First-principles data

At the PBEsol level, Cs$_{2}$PbSnCl$_{6}$ (P4/mmm) shows a volume per atom of 34.4 A^3/atom. As measured, ZnGeN2 (Pna21) has a volume of 11.40 Å³/atom (diffraction). According to PBEsol, zinc germanium nitride (R$\bar{3}$m) has a volume per atom of 9.5 A^3/atom. Experimentally, BiOCl (P4/nmm) has a volume of 18.52 Å³/atom (diffraction). At the vdW-DF-cx level, tetragonal bismuth oxychloride (P4/nmm) shows a volume per atom of 18.4 A^3/atom. At the SevenNet-0 (machine-learned potential) level, GaScAl2O6 (R3) shows a volume per atom of 9.8 A^3/atom.